{"compound": "Mg2Zn3S2Se3", "space_group": "Imm2", "system": "+2% biaxial strain parallel to (010)", "method": "r²SCAN", "calculated band gap [eV]": 2.3}
{"compound": "Mo2NiCuAl4", "space_group": "Amm2", "method": "r²SCAN", "volume [Å³ per atom]": 14}
{"compound": "UAu2", "space_group": "P6/mmm", "method": "BEEF-vdW", "remark": "not the ground state; doubtful", "volume [Å³ per atom]": 22, "observed": "volume = 20.31 Å³/atom (diffraction)"}
{"compound": "MgPd5Al4", "space_group": "P4/mmm", "system": "-1% biaxial strain in the (100) plane", "method": "r²SCAN", "remark": "doubtful", "energy difference ΔE with respect to the unstrained lattice [meV/atom]": 1.291}
{"compound": "SnGe4SiN8", "space_group": "I-4", "method": "GGA-PBEsol", "Debye temperature (elastic) [K]": 579.9}
{"compound": "V2OH2F2", "space_group": "C2/c", "system": "+2.4% shear deformation between [010] and [001]", "method": "r²SCAN+rVV10", "net magnetization [μB/atom]": 0.6}
{"compound": "ScAgNiGa", "space_group": "F-43m", "method": "r²SCAN", "DOS near E_F (about ±0.2 eV) [states/eV per atom]": 0.552, "average Fermi velocity [10⁵ m/s]": 4.619, "total-energy difference E − E_P63mc [meV/atom]": 62.83}
{"compound": "ScNiCr2O6", "space_group": "R3", "method": "GGA-PBEsol", "remark": "not the ground state", "volume [Å³ per atom]": 10}
{"compound": "CdGeTeO6", "space_group": "P312", "method": "SevenNet-l3i5 (machine-learned potential)", "stiffness matrix element C44 [GPa]": 30.63, "VRH Poisson's ratio": 0.315, "isotropic aggregate V_P [km/s]": 5.360, "transverse elastic wave velocity in the polycrystal [km/s]": 2.786, "Debye temperature (elastic) [K]": 399.2}
{"compound": "Cu2Ag", "space_group": "I4/mmm", "system": "lattice fixed to that of Pd2Ag", "method": "r²SCAN+SOC", "DOS near E_F (about ±0.2 eV) [states/eV per atom]": 0.313}
{"compound": "Sn4ZnTe5", "space_group": "R-3m", "method": "GGA-PBEsol", "ΔE_f [eV atom⁻¹]": -0.2}
{"compound": "MgPb3SnS5", "space_group": "R3m", "method": "GGA-PBEsol", "volume [Å³ per atom]": 24}